Calculated properties

According to LDA, InVO4 (Cmcm) has a computed band gap of 3.2 eV.
According to PBEsol, the (101) surface of Ta2Si (I4/mcm) (7.8 Å film) has a density of electronic states g(E) within roughly 0.2 eV on either side of the Fermi level of 0.806 states/eV per atom.
At the r2SCAN+rVV10 level, a sheet of Bi2OS2 (P4/nmm) (1 layer) shows a conduction band minimum below the vacuum level of 4.0 eV.
At the PBEsol level, the (100) surface plane of Al4AuCu (I422) (12.3-Å-thick slab) shows a vacuum work function of 4.4 eV.
At the MACE-MPA-0 (machine-learned potential) level, Cd at the Ga position in BaCuGaP2 (I-4m2) (1 out of 5) shows a substitutional energy of 0.2 eV.
According to HSE06, Te at the Br position in BrIKRb (R3m) (1 out of 7) has a computed width of the largest electronic gap close to E_F of 2.775 eV, a computed E_LUMO − E_HOMO of 1.361 eV, a net spin magnetic moment per cell of 1 μ_B and a maximum spin magnetic moment on a single atom of 0.469 μ_B.
According to SevenNet-l3i5 (machine-learned potential), tetragonal STO (I4/mcm) has a volume of 12 Å³/atom. Experiment gives SrTiO3 (I4/mcm) a volume of 11.84 Å³/atom (diffraction).
According to PBEsol, P at the C position in Al2CNZr4 (P-3m1) (1 out of 4) has a density of electronic states g(E) within roughly 0.4 eV on either side of the Fermi level of 0.391 states/eV per atom.
According to PBE, the (11-20) surface plane of GeSSnTe (R3m) (4.1-Å-thick slab) has a conduction band minimum below the vacuum level of 3.7 eV.
At the rigid-ion Morse (force field) level, the (001) surface plane of MgSnO3 (magnesium metastannate) (C2/m) (6.0-Å-thick slab) shows a surface formation energy of 1.1 J/m².
At the LDA level, BCTi2 (P2_1/m) shows a density of electronic states g(E) within roughly 0.2 eV on either side of the Fermi level of 0.418 states/eV per atom.
At the PBEsol level, the (100) surface of D022 TiAl3 (I4/mmm) (3.8 Å film) shows an average nearest-neighbor distance of 2.684 Å, a slab thickness between the outermost nuclei of 2.058 Å and a minimum interatomic distance of 2.670 Å.
According to HSE06@PBE, the (100) surface plane of orthorhombic zinc germanium nitride (Pna2_1) (5.4-Å-thick slab) has a conduction band minimum below the vacuum level of 3.9 eV.
According to PBE, a neutral Cu vacancy (next to 8 Al and 2 Cu) in Al8Cu3Rh (C2) (36-atom cell, chemical potentials of the pure elements) has a formation energy E_f of 1.0 eV.
At the PET-OMat-S (machine-learned potential) level, Mn3S2Se (Immm) shows an E_form of -0.5 eV/atom.
According to r2SCAN, GePdPtSi (P2_1/m) has a density of electronic states g(E) within roughly 0.2 eV on either side of the Fermi level of 0.259 states/eV per atom.
According to PET-OMAD-S (machine-learned potential), AlAs3Ga2 (Cmc2_1) has a lowest zone-centre optic mode frequency (negative when imaginary) of 49.05 cm^-1.
According to PBEsol, the (010) surface of MnP-type PdSi (Pnma) (3.5 Å film) has a vacuum work function of 4.7 eV.
At the PBEsol level, Li3FeN2 (lithium iron nitride) (C2/c) shows a cell length a of 6.623 Å, a cell parameter along the b axis of 9.399 Å and a unit-cell parameter c of 4.612 Å.
According to LDA, the (010) surface of TiGeSi (Fdd2) (8.6 Å film) has a vacuum work function of 4.1 eV.
According to PBEsol, a neutral Ti vacancy (site 2 of 2) in O8Ti3Zr (C222) (supercell of 36 atoms) has a net spin magnetic moment per cell of 4.001 μ_B and a maximum spin magnetic moment on a single atom of 0.772 μ_B.
According to PBE, NbVW2 (P2/m) has a density of electronic states g(E) within roughly 0.4 eV on either side of the Fermi level of 0.791 states/eV per atom.
According to MACE-MPA-0+D3(BJ) (machine-learned potential), Al3As2GaIn4P6 (Pm) has an E_form of -0.3 eV/atom.
At the r2SCAN level, the (100) surface plane of FeB-type hafnium monosilicide (3.4-Å-thick slab) (remark: doubtful: it includes the strain energy of another functional's geometry) shows a surface formation energy of 2.6 J/m².